We ran SCAN+rVV10 on S in R-3m (under 1.5 GPa) and found that its reflectance at 589 nm is 54.83 %, its refractive index at 589 nm is 1.842, its extinction coefficient at 589 nm is 2.869, its refractive index at 193 nm is 2.150 and its extinction coefficient at 193 nm is 0.373. Experimentally, S (Fddd) at ambient pressure has a refractive index of 2.038 (native sulphur).
We ran SevenNet-0 (machine-learned potential) on Rb3K3H4F2 in C2 and found that its energy of formation is -0.98 eV per atom.
When Sn2GeS3 in C2/c is calculated with r2SCAN, the computed band gap is 0.00 eV.
We ran r2SCAN on ordered W1.5Mo0.5Si in Fmm2 and found that its longest distance from W to its first shell of neighbours is 3.183 Å.
We ran r2SCAN on Ag2CuIn2 in C2/m and found that its volume is 18.7 Å³ per atom.
We ran AK13 on AgMgCl3 in P2_1/m and found that its mean electronic relative permittivity is 2.714 and its long-wavelength refractive index (mean over directions) is 1.648.
When CaSiS3 in Pm-3m is calculated with r2SCAN, the energy of formation is -0.90 eV per atom.
When MnIrZn4 in C2/m (+1% uniaxial strain along [100]) is calculated with r2SCAN, the longest distance from Mn to its first shell of neighbours is 2.799 Å and the mean transverse strain is -0.277 %.
We ran LDA on RuNi3Cu4 in P-4m2 and found that its density of states within about 0.2 eV of the Fermi level is 1.245 states/eV per atom and its largest spin moment on one atom is 0.000 μB.
When Ru6FeW in P4/mmm is calculated with PBEsol (remark: not the ground state), the volume is 13.4 Å³ per atom.
When S2As2O9 in P2_1/c (under 1.5 GPa) is calculated with HSE06+D3(BJ), the computed band gap is 6.02 eV.
When TlSbF6 in R-3m (C2/m starting geometry) is calculated with HSE06, the volume is 18.1 Å³ per atom.
We ran B3PW91 on 6H-SiC in P63mc and found that its onset of strong absorption (10 per μm) is 5.888 eV, its reflectance at 589 nm is 18.26 %, its refractive index at 589 nm is 2.492, its extinction coefficient at 589 nm is 0.000, its refractive index at 193 nm is 3.501 and its extinction coefficient at 193 nm is 0.283. Experimentally, SiC (P63mc) has a refractive index of 2.67 (α, 6H).
When In2WOF5 in I4mm is calculated with r2SCAN, the volume is 18.5 Å³ per atom.
We ran r2SCAN on TiY4N5 in I4/m and found that its volume is 13.5 Å³ per atom.
When Rh3W in I4/mmm is calculated with HSE06, the transverse speed of sound in a polycrystal is 3.419 km/s and the elastic Debye temperature is 471.6 K.
When Al4GaP2As3 in R3m (shear strain of +5.4% between the [11-20] and [0001] directions) is calculated with HSE06, the computed smallest direct gap is 2.414 eV, the energy relative to the unstrained cell is 8.487 meV/atom and the shear stress is 2.298 GPa.
When Pd2YP2 in P4/nmm is calculated with r2SCAN, the density of states within about 0.2 eV of the Fermi level is 0.260 states/eV per atom.
When Mg5FeS6 in C2/m is calculated with r2SCAN (remark: doubtful: the run may have ended in a false, metastable or unconverged electronic or spin state), the density of states within about 0.4 eV of the Fermi level is 0.226 states/eV per atom and the spin polarisation near the Fermi level is -99.99 %.
We ran r2SCAN+rVV10 on HfSn3S6Se2 in P3m1 and found that its energy of formation is -0.86 eV per atom.
We ran optB86b-vdW on Lu2C3N6 in C2/m (on the lattice of Y2C3N6) and found that its computed band gap is 2.47 eV.
We ran PBEsol on AlPt in P6_3/mmc and found that its computed band gap is 0.00 eV. Experimentally, AlPt (cubic chiral B20 (FeSi type), P213) has a band gap of 0 eV (metallic, no gap).
We ran PET-OMat-S (machine-learned potential) on TaZrRuN2 in R3m and found that its bulk modulus is 256 GPa.
We ran PET-OMAD-S (machine-learned potential) on Zn3Pd2Y in P6/mmm (remark: without LO-TO splitting) and found that its top optical phonon is 259 cm⁻¹.
We ran PBEsol+DMFT on NiAg2Ir in I4/mmm and found that its largest lasting moment of a d shell in the paramagnet is 0.507 μB, its largest instantaneous moment of a d shell is 1.055 μB and its mass enhancement of the quasiparticles is 1.721.
When GaAl5N5Sb in P3m1 is calculated with mBEEF (remark: doubtful: it includes the strain energy of another functional's geometry), the energy of formation is -1.24 eV per atom.
We ran WC on InAu6Ge in I4/mmm and found that its density of states within about 0.2 eV of the Fermi level is 0.314 states/eV per atom.
We ran PBEsol on Na5HCl4 in I4/mmm and found that its hole mass (harmonic mean over directions) is 2.860 m_e, its shear modulus (Hill average) is 15.45 GPa, its Young's modulus (Hill average) is 38.46 GPa, its elastic constant C11 is 44.75 GPa and its elastic constant C12 is 19.94 GPa.
When TaAsSe in P4/nmm is calculated with PBEsol (remark: without LO-TO splitting), the top optical phonon is 252 cm⁻¹.
We ran OFR2 on ZrCr4Se8 in P-3m1 ((0001) in-plane biaxial strain of +2.25%) and found that its density of states within about 0.4 eV of the Fermi level is 0.342 states/eV per atom, its spin polarisation near the Fermi level is 60.44 % and its largest spin moment on one atom is 2.924 μB.
We ran PBEsol on AlGa4P2As3 in Imm2 ((010) in-plane biaxial strain of +2.4%) and found that its volume is 22.5 Å³ per atom.
We ran B3LYP on MoS3 in Pnma ((001) in-plane biaxial strain of -1.2%) and found that its computed band gap is 1.86 eV.